Calculated properties

We ran GGA-PBEsol on PdNiAu₂Sn₄ in P3̄m1 (under biaxial strain of +2.4% in the (0001) plane) and found that its volume is 20.5 Å³/atom. When cubic CsPbBr3 in Pm-3m is calculated with AM05, the volume is 42.0 Å³/atom. Experiment gives CsPbBr3 (Pm-3m) a volume of 40.45 Å³/atom (diffraction). We ran LDA on ordered Hg₀.₅Mg₀.₅S in P3m1 and found that its volume is 23.3 Å³/atom. When SiGe₂N₄ in I4̄2d (under biaxial strain of -0.5% in the (001) plane) is calculated with WC, the theoretical band gap is 2.50 eV.